First-principles data

vacancy-ordered double perovskite Rb2SnBr6 (space group Fm-3m), (111) surface, 6.1 Å film by HSE06@PBE => calculated minimum direct energy gap 2.847 eV
Ga4AlP5(100) slab (space group Imm2), d_slab = 7.8 Å by HSE06@PBE => calculated minimum direct energy gap 2.029 eV
Sn2F3I (space group Cmcm) by HSE06@PBE => calculated minimum direct energy gap 3.179 eV
SnSi5 (space group P3m1) by HSE06@PBE (remark: doubtful: the step to a band edge, which was taken from another method's bands, may not hold here) => calculated minimum direct energy gap 0.919 eV
ferroelectric LiTaO3(11-20) slab, d_slab = 7.7 Å by GGA-PBEsol => calculated minimum direct energy gap 3.104 eV [measured: bulk LiTaO3 (R3c): smallest direct gap 4.9 eV (298 K)]
theta-Al2O3 (space group C2/m), (110) surface, 8.6 Å film by PBE0@PBE => calculated minimum direct energy gap 5.749 eV [measured: bulk Al2O3 (hR10, R-3c): band gap 8.7 eV (ceramic, >99% purity)]
CdZnSe2(11-20) slab (space group R3m), d_slab = 6.2 Å by HSE06@PBE => calculated minimum direct energy gap 2.503 eV [measured: bulk CdZnSe2 (alloy, F-43m): band gap 2.1 eV (experimental value quoted from Adachi's 2009 compilation)]
zinc-blende InP(110) slab (space group F-43m), d_slab = 6.3 Å by HSE06@PBE => calculated minimum direct energy gap 1.742 eV [measured: bulk InP (cubic (-43m), F-43m): band gap 1.35 eV]
ZrSn2Se6 (space group C2/m), sheet, 2 layers by HSE03 => calculated minimum direct energy gap 1.227 eV
MgCdS2 (space group P3m1), (11-20) surface, 12.2 Å film by HSE06@PBE => calculated minimum direct energy gap 3.249 eV
HfPtS4 (space group P2/m), sheet, 2 ML by PBE0@PBE => calculated minimum direct energy gap 2.624 eV
BiP (space group R3m), (11-20) surface, 12.2 Å film by HSE (remark: doubtful) => calculated minimum direct energy gap 0.914 eV